Simulation summary

DFT-PBE run on BiAlNiPd (Pmn2₁) finished: V/N = 17.5 Å³/atom
DFT-PBE run on indium monotelluride-II finished: V/N = 31.0 Å³/atom; vs measured: volume = 29.22 Å³/atom (diffraction)
DFT-PBEsol run on Al₂PtCo (Pmc2₁) finished: V/N = 13.5 Å³/atom
SevenNet-l3i5 (machine-learned potential) run on InAlGa₂O₆ (R3) finished: V/N = 10.4 Å³/atom
SevenNet-l3i5 (machine-learned potential) run on AlGa₅PN₅ (Cm) finished: V/N = 12.7 Å³/atom
DFT-PBE run on MgZn4SeTe4 (Imm2) finished: V/N = 29.2 Å³/atom
DFT (LDA) run on hafnium ditelluride (P3̄m1) finished: V/N = 27.4 Å³/atom
DFT-PBEsol run on Zr₂N₂O (Cm) finished: V/N = 11.9 Å³/atom
DFT-r2SCAN run on yttrium niobate (P2/c) finished: V/N = 12.2 Å³/atom; vs measured: YNbO4 (C2/c): volume = 12.36 Å³/atom (diffraction)
DFT (LDA) run on Hg2AsI (R3m) finished: V/N = 31.7 Å³/atom
DFT-PBEsol run on Mg4SnSiGe2O12 (P1) finished: V/N = 11.0 Å³/atom
DFT-r2SCAN run on rock salt magnesium oxide finished: V/N = 9.3 Å³/atom; vs measured: volume = 9.44 Å³/atom (diffraction)
PET-OMat-S (machine-learned potential) run on SnZnCu₂SSe₃ (P1) finished: V/N = 22.9 Å³/atom
MACE-MPA-0 (machine-learned potential) run on Sn₃GeSi₈ (Cm) finished: V/N = 24.1 Å³/atom
DFT-PBE run on zinc metasilicate (C2/m) finished: V/N = 9.8 Å³/atom; vs measured: ZnSiO3 (C2/c): volume = 11.05 Å³/atom (diffraction)
PET-MAD-S 1.6 (machine-learned potential) run on magnesium indium sulfide (Fd3̄m) finished: V/N = 22.5 Å³/atom; vs measured: volume = 21.80 Å³/atom (diffraction)
DFT-PBEsol run on brookite (titanium dioxide) finished: V/N = 10.7 Å³/atom; vs measured: volume = 10.72 Å³/atom (diffraction)
PET-OMAD-S (machine-learned potential) run on C49 zirconium disilicide finished: V/N = 16.3 Å³/atom; vs measured: volume = 16.71 Å³/atom (diffraction)
DFT-PBEsol run on HfWO4 (Pc) finished: V/N = 10.8 Å³/atom
DFT-PBEsol run on Sc3Al2GaN6 (C2/m) finished: V/N = 10.1 Å³/atom
PET-MAD-S 1.6 (machine-learned potential) run on Al₈P₄Sb₃As (R3m) finished: V/N = 24.0 Å³/atom
DFT-PBE run on body-centered cubic lithium finished: V/N = 19.8 Å³/atom; vs measured: volume = 21.05 Å³/atom (20 K, diffraction)
DFT-PBEsol run on BaNb2O6 (P-31m) finished: V/N = 15.3 Å³/atom; vs measured: BaNb2O6 (P21/c): volume = 13.86 Å³/atom (diffraction)
DFT (LDA) run on ZnCd₂SeTe₂ (Imm2) finished: V/N = 28.8 Å³/atom
PW91 run on FeB-type PtY (Pnma) finished: V/N = 22.2 Å³/atom
DFT-PBEsol run on CrWO₆ (P4cc) finished: V/N = 12.4 Å³/atom
DFT-PBE run on BaSrF2I2 (Imma) finished: V/N = 31.2 Å³/atom
PBE+D3(BJ) run on 3R-MoS2 (R3m) finished: V/N = 17.2 Å³/atom; vs measured: volume = 17.73 Å³/atom (diffraction)
DFT-PBE run on SiO2 (Pna21) finished: V/N = 15.5 Å³/atom; vs measured: SiO2 (P3121): volume = 12.58 Å³/atom (diffraction)
DFT-PBEsol run on 3C-silver finished: V/N = 16.6 Å³/atom; vs measured: volume = 16.87 Å³/atom (diffraction)
MACE-MPA-0 (machine-learned potential) run on Pt₂CoRh (C2/m) finished: V/N = 14.4 Å³/atom
DFT-PBE run on ordered BeSe₀.₇₅S₀.₂₅ (P4̄3m) finished: V/N = 16.7 Å³/atom